Simulation summary

| Formula | Symmetry | System | Method | Result | observed |
|---|---|---|---|---|---|
| Hf2Sn2S5Se3 | Pm | - | r²SCAN+D3(BJ) | average volume per atom 24.1 Å^3/atom | - |
| beta-NbNO(010) | - | 5.0 Å slab | GGA-PBEsol | computed smallest direct gap 0.949 eV | NbNO (P21/c): band gap = 2.1 eV (film) |
| ZnCdCl2Br2 | #8 | 2D sheet, layer count 1 | PBE0@PBE | computed smallest direct gap 5.624 eV | - |
| Ti8C5 | R-3m | - | GGA-PBE | average DOS within approximately ±0.4 eV of the Fermi level 0.512 states/eV per atom | - |
| Ti5Se4 | I4/m | neutral Se interstitial, 27-atom cell | r²SCAN | average DOS within approximately ±0.4 eV of the Fermi level 0.681 states/eV per atom | - |
| SnAlLi2Sr2 | #186 | - | PBE+D3 | average DOS within approximately ±0.4 eV of the Fermi level 0.422 states/eV per atom | - |
| Ni3Al4 | C2/m | (001) surface, 13.5 Å film | GGA-PBEsol | vacuum work function 4.45 eV | - |
| CuAl2(010) | #63 | 17.5 Å slab | r²SCAN+D3(BJ)-ATM | average DOS within approximately ±0.2 eV of the Fermi level 0.333 states/eV per atom | - |